Q: What does RPBE give for fluorite-type PtGa2 [Fm-3m]?
A: The unit cell dimension a is 6.060 Å.
As measured, PtGa2 (Fm-3m) has a = 5.91 Å (C1 (fluorite or antifluorite type)).

Task: estimate the DFT (r2SCAN) result for LaPt intermetallic [Cmcm, #63].
Answer: unit cell dimension a 3.9894 Å, unit-cell parameter b 11.1958 Å and cell length c 4.5333 Å
In the lab, it shows a = 3.974, b = 11.037, c = 4.558 Å (on the paper's own axes).

Task: estimate the r2SCAN+rVV10 result for Ca-Zr codoped zincblende AlN with 12.5% and 12.5% of the cations replaced, respectively (zero pressure, one Al36Ca6Zr6N48 SQS) (remark: not checked against measurements).
Answer: a-axis length 4.547 Å

Q: What does DFT (PBEsol) give for RuAl [Pm-3m] (under a constant hydrostatic pressure of 8 GPa)?
A: The unit cell dimension a is 2.944 Å.
Experimentally, RuAl (Pm-3m) at ambient pressure has a = 2.992 Å (diffraction).

Q: What does hybrid DFT (HSE06) give for polar orthorhombic ZrO2 whose cation sites are 12.5% La and 6.25% Ti, with 3.12% of the O sites vacant to compensate (zero pressure, one Zr26La4Ti2O62 SQS) (remark: not checked against measurements; the polar phase is strongly distorted)?
A: The a-axis length is 5.260 Å, the b-axis lattice parameter is 5.146 Å and the cell length c is 5.157 Å.

Q: What does r2SCAN+rVV10 give for ZnO (wurtzite), In content 4.17% of cation sites, compensating cation vacancies 2.08% of cation sites (zero pressure, one Zn45In2O48 SQS) (remark: not checked against measurements)?
A: The a-axis length is 3.246 Å and the cell length c is 5.172 Å.

Task: estimate the DFT (PBEsol) result for Pca2₁ HfO2 with 6.25% Nd on cation sites, compensated by vacancies on 1.56% of O sites (zero pressure, one Hf30Nd2O63 SQS) (remark: not checked against measurements).
Answer: a-axis length 5.254 Å, b-axis lattice parameter 5.041 Å and cell length c 5.080 Å

Task: estimate the hybrid DFT (HSE06) result for wurtzite GaN with Sr on 12.5% of the cation sites and Hf on 12.5% of the cation sites (stress-free, one quasi-random Ga36Sr6Hf6N48 cell) (remark: not checked against measurements).
Answer: a-axis length 3.339 Å and cell length c 5.319 Å

Q: What does DFT (PBEsol) give for (Mg, Zr)-codoped w-GaN with Mg on 8.33% and Zr on 8.33% of cation sites ((0001) layer biaxially strained by +2%, one Ga40Mg4Zr4N48 quasirandom cell, no configurational averaging) (remark: not checked against measurements)?
A: The a-axis length is 3.301 Å and the cell length c is 5.131 Å.

Q: What does DFT (PBEsol) give for Pca2₁ HfO2 with Si on 6.25% of cation sites, the dopants filling neighbouring cation planes one after another along b (Hf30Si2O64 cell at its equilibrium lattice parameters) (remark: not checked against measurements)?
A: The a-axis length is 5.250 Å, the b-axis lattice parameter is 4.993 Å and the cell length c is 5.025 Å.

Q: What does r2SCAN+rVV10 give for Pca2₁ Hf0.25Zr0.75O2 with 12.5% Y on cation sites, compensated by vacancies on 3.12% of O sites (zero pressure, one Zr21Hf7Y4O62 SQS) (remark: not checked against measurements; a more distorted form of the stress-free polar phase is lower)?
A: The a-axis length is 5.254 Å, the b-axis lattice parameter is 5.106 Å and the cell length c is 5.127 Å.

Q: What does r2SCAN+rVV10 give for HfO2 (Pca2₁) doped with Ti at 6.25% of the cation sublattice ((111) layer biaxially strained by -2%, one Hf30Ti2O64 quasirandom cell, no configurational averaging) (remark: not checked against measurements)?
A: The a-axis length is 5.174 Å, the b-axis lattice parameter is 4.961 Å and the cell length c is 4.994 Å.

Q: What does DFT (LDA) give for wurtzite-type Al0.67Sc0.33N with yttrium substituted on 16.7% of the cation sites (zero pressure, one Al24Sc16Y8N48 SQS) (remark: not checked against measurements)?
A: The a-axis length is 3.392 Å and the cell length c is 4.885 Å.

Q: What does DFT (PBEsol) give for Pca2₁ Hf0.5Zr0.5O2 with 6.25% Sc on cation sites, compensated by vacancies on 1.56% of O sites ((111) layer biaxially strained by +2%, one Hf15Zr15Sc2O63 quasirandom cell, no configurational averaging) (remark: not checked against measurements)?
A: The a-axis length is 5.275 Å, the b-axis lattice parameter is 5.071 Å and the cell length c is 5.104 Å.

Q: What does hybrid DFT (HSE06) give for Si,C-codoped wurtzite Al0.75Sc0.25N with 8.33% of the cation sites occupied by Si and 8.33% of the anion sites by C (zero pressure, one Al32Sc12Si4C4N44 SQS) (remark: not checked against measurements)?
A: The a-axis length is 3.225 Å and the cell length c is 4.974 Å.

Task: estimate the DFT (PBEsol) result for TiO2 (anatase, 16 f.u.) with 1 of the Ti sites occupied by Zn and 1 of the O sites vacant (minimum-energy configuration among those sampled, fully optimized, Pm symmetry, axes as in undistorted anatase, ordered a ≤ b) (remark: not checked against measurements).
Answer: unit-cell dimension a 3.742 Å, unit cell parameter b 3.804 Å, unit-cell dimension c 9.737 Å, V/f.u. 34.65 Å³ and largest deviation of α, β or γ from 90° 0.4 deg

Task: estimate the RPBE result for CsCl-type LuCd.
Answer: unit cell dimension a 3.722 Å
Experimentally, it has a = 3.64 Å (CsCl type, 298 K).

Task: estimate the DFT (r2SCAN) result for D023-ZrGa3 [I4/mmm].
Answer: unit cell dimension a 3.954 Å and cell length c 17.454 Å
In the lab, ZrGa3 (I4/mmm) shows a = 3.965, c = 17.461 Å (tetragonal).

Task: estimate the r2SCAN+rVV10 result for the (11-20)-oriented 180° domain wall in Al0.667Mg0.167Ti0.167N with the wurtzite structure (armchair-type inversion domain boundary, one disorder realization with 240 sites).
Answer: monodomain lattice parameter a 3.184 Å and single-domain lattice constant c 5.008 Å

Q: What does DFT (LDA) give for Mg+Ta co-substituted rocksalt GaN (cation-site fractions: 25% Mg, 12.5% Ta) (zero pressure, one Ga30Mg12Ta6N48 SQS) (remark: not checked against measurements)?
A: The a-axis length is 4.247 Å.

Task: estimate the DFT (PBEsol) result for charge-compensated V-doped polar orthorhombic ZrO2 (Pca2_1) with V on 12.5% and vacancies on 3.12% of the cation sites (zero pressure, one Zr27V4O64 SQS) (remark: not checked against measurements).
Answer: a-axis length 5.298 Å, b-axis lattice parameter 5.009 Å and cell length c 5.070 Å

Q: What does DFT (PBEsol) give for HgCd2 intermetallic [I4/mmm, #139]?
A: The unit cell dimension a is 3.888 Å and the cell length c is 8.627 Å.
In the lab, it shows a = 3.965, c = 8.607 Å (MoSi2 type).

Task: estimate the DFT (PBEsol) result for Pca2₁ HfO2 with 6.25% Er on cation sites, compensated by vacancies on 1.56% of O sites (zero pressure, one Hf30Er2O63 SQS) (remark: not checked against measurements).
Answer: a-axis length 5.240 Å, b-axis lattice parameter 5.032 Å and cell length c 5.069 Å

Task: estimate the DFT (LDA) result for layered hexagonal AlN alloyed with Nd (25% of the cation sublattice), flat layers imposed (zero pressure, one Al36Nd12N48 SQS) (remark: not checked against measurements).
Answer: a-axis length 3.517 Å and cell length c 4.388 Å

Q: What does DFT (PBEsol) give for wurtzite-type Al0.67Sc0.33N with yttrium substituted on 2.08% of the cation sites (zero pressure, one Al31Sc16YN48 SQS) (remark: not checked against measurements)?
A: The a-axis length is 3.284 Å and the cell length c is 4.977 Å.

Task: estimate the r2SCAN+rVV10 result for polar o-Hf0.5Zr0.5O2 co-doped on the cation sublattice with Y (12.5%) and Nb (12.5%) (zero pressure, one Hf12Zr12Y4Nb4O64 SQS) (remark: not checked against measurements).
Answer: a-axis length 5.266 Å, b-axis lattice parameter 5.058 Å and cell length c 5.086 Å

Q: What does r2SCAN+rVV10 give for wurtzite Al0.75Sc0.25N with Ca on 8.33% of the cation sites and Hf on 8.33% of the cation sites (stress-free, one quasi-random Al28Sc12Hf4Ca4N48 cell) (remark: not checked against measurements)?
A: The a-axis length is 3.332 Å and the cell length c is 5.020 Å.

Task: estimate the DFT (PBEsol) result for Al0.75Sc0.25N (wurtzite), Hf content 6.25% of cation sites, compensating cation vacancies 2.08% of cation sites ((0001) layer biaxially strained by +1%, one Al32Sc12Hf3N48 quasirandom cell, no configurational averaging) (remark: not checked against measurements).
Answer: a-axis length 3.315 Å and cell length c 4.834 Å

Q: What does r2SCAN+rVV10 give for Zr-doped SrTiO3 perovskite (1 Zr replacing Ti per 4 f.u.) ((110) film coherently strained to SrRuO3, space group P1, pseudocubic axes with a ≤ b) (remark: not checked against measurements; for one orientation of the dopants)?
A: The unit-cell dimension a is 3.944 Å, the unit cell parameter b is 3.947 Å, the unit-cell dimension c is 3.910 Å, the V/f.u. is 60.85 Å³, the ⟨B–X–B⟩ angle (B = octahedral cation, X = bridging anion) is 165.8 deg and the largest deviation of α, β or γ from 90° is 1.0 deg.

Q: What does r2SCAN+rVV10 give for wurtzite-type ZnO with calcium substituted on 4.17% of the cation sites (zero pressure, one Zn46Ca2O48 SQS) (remark: not checked against measurements)?
A: The a-axis length is 3.247 Å and the cell length c is 5.208 Å.

Q: What does r2SCAN+rVV10 give for rutile TiO2 with 7 Sn for Ti in 8 formula units (one quasi-random cell, stress-free, space group Immm, the ideal rutile cell's axes a ≤ b) (remark: not checked against measurements)?
A: The unit-cell dimension a is 4.728 Å, the unit cell parameter b is 4.728 Å, the unit-cell dimension c is 3.172 Å, the V/f.u. is 35.46 Å³ and the largest deviation of α, β or γ from 90° is 0.1 deg.

Q: What does DFT (PBEsol) give for zinc blende GaN with Zn on 16.7% of the cation sites and Hf on 16.7% of the cation sites (stress-free, one quasi-random Ga32Zn8Hf8N48 cell) (remark: not checked against measurements)?
A: The a-axis length is 4.581 Å.